DFT results

* PtPdGeSi (P21/m), (010) surface, film 7.2 angstroms in thickness: r²SCAN WF 4.72 eV
* TiW2Se3Te3, sheet: HSEsol computed band-gap energy 0.00 eV
* ScGaN2 (P3m1), neutral Sc vacancy, 36-atom cell: r²SCAN M_tot per cell 3.001 μB, largest local magnetic moment (spin contribution) 0.562 μB
* CsRbPdBr6 (F-43m): GGA-PBEsol E_f -1.17 eV per atom
* Cu3Ti-type Cu3Sn, (100) surface, film 6.4 angstroms in thickness: LDA (VWN) (remark: doubtful: it includes the strain energy of another functional's geometry) specific surface energy 1.29 J/m2
* 2H-BaMnO3 (P63/mmc): GGA-PBE net spin moment 0.60 μB/atom
* GeSSe (P3m1), sheet, 2 monolayers: PBE+D3(BJ) average nearest-neighbor distance 2.478 angstrom, vertical distance between the top and bottom atoms 8.754 angstrom, average layer-to-layer distance 5.847 angstrom
* CaF2-type CoSi2, (111) surface, film 12.2 angstroms in thickness: GGA-PBEsol N(E) within ~0.2 eV of E_F 0.510 states/eV per atom
* In2GaTe4 (P3m1), sheet, 2 layers: PBE+D3(BJ) N(E) within ~0.2 eV of E_F 0.487 states/eV per atom
* RbZn4As3 (P4/mmm), point defect V_Zn^×, supercell size: 32 atoms, reference: pure elements: MS2 (remark: doubtful: it includes the strain energy of another functional's geometry) formation energy E_f 0.94 eV
* Ge2N2O (Cmc21), (010) surface, film 11.6 angstroms in thickness: LDA (remark: doubtful: it includes the strain energy of another functional's geometry) specific surface energy 1.78 J/m2
* NiFe (Cccm), (001) surface, film 3.7 angstroms in thickness: RPBE (remark: doubtful: it includes the strain energy of another functional's geometry) specific surface energy 2.41 J/m2
* Ga8Te3SeS4, sheet: HSE computed band-gap energy 2.10 eV
* MnP-type CoAs, (010) surface, film 7.0 angstroms in thickness: SevenNet-l3i5 (machine-learned potential) specific surface energy 1.16 J/m2
* monoclinic ZrO2, point defect Si_Zr, 1/8 substitution: HSE06@PBE computed largest spacing between adjacent energy levels near the Fermi level 5.826 eV, computed HOMO-LUMO gap 5.826 eV; vs experimental value: undoped ZrO2 (P21/c): band gap 5.5 eV
* In6PAs3Sb2 (P3m1), point defect V_In^× (site 5 of 6), supercell size: 36 atoms, reference: pure elements: PBE+D3(BJ) (remark: doubtful: it includes the strain energy of another functional's geometry) formation energy E_f 3.04 eV